r2SCAN meta-GGA run on Pt8Rh [I4/mmm] finished: lattice parameter a = 8.328 Å, c-axis length = 3.924 Å
r2SCAN meta-GGA run on Ti3V3C5N [P4/mmm], P substituting for C (site 3 of 3), 1 in 20 (remark: doubtful: the cells may be in different spin or electronic states, so their differences needn't come from the stated change) finished: lattice parameter a = 3.024 Å, c-axis length = 12.72 Å, per-atom volume change ΔV/V0 = 2.712 %
rev-vdW-DF2 run on 2H-MoTe2 [P63/mmc] finished: lattice parameter a = 3.534 Å, c-axis length = 14.06 Å [observed: a = 3.518, c = 13.974 Å (2H, literature diffraction data)]
r2SCAN meta-GGA run on Sr5Au4Ge [P4/mmm], Ba substituting for Sr (site 3 of 3), 1 in 20 finished: lattice parameter a = 3.801 Å, c-axis length = 19.38 Å, ⟨dNN⟩ (dopant site, 8-fold coordination) = 3.438 Å, per-atom volume change ΔV/V0 = 0.757 %
HSE06 hybrid DFT run on V2NiO6 [C2/c] finished: lattice parameter a = 9.910 Å, b-axis lattice constant = 8.928 Å, c-axis length = 5.752 Å
HSE06 hybrid DFT run on scheelite NbLaO4 finished: lattice parameter a = 5.394 Å, c-axis length = 11.63 Å
r2SCAN meta-GGA run on layered NbLiO2, Mn replacing Li, substitution level 1/8 finished: lattice parameter a = 2.909 Å, c-axis length = 10.58 Å, ⟨dNN⟩ (dopant site, 6-fold coordination) = 2.143 Å, per-atom volume change ΔV/V0 = 1.786 %
r²SCAN+rVV10 run on Ge2SnF8 [C2/m] finished: lattice parameter a = 9.183 Å, b-axis lattice constant = 7.176 Å, c-axis length = 5.089 Å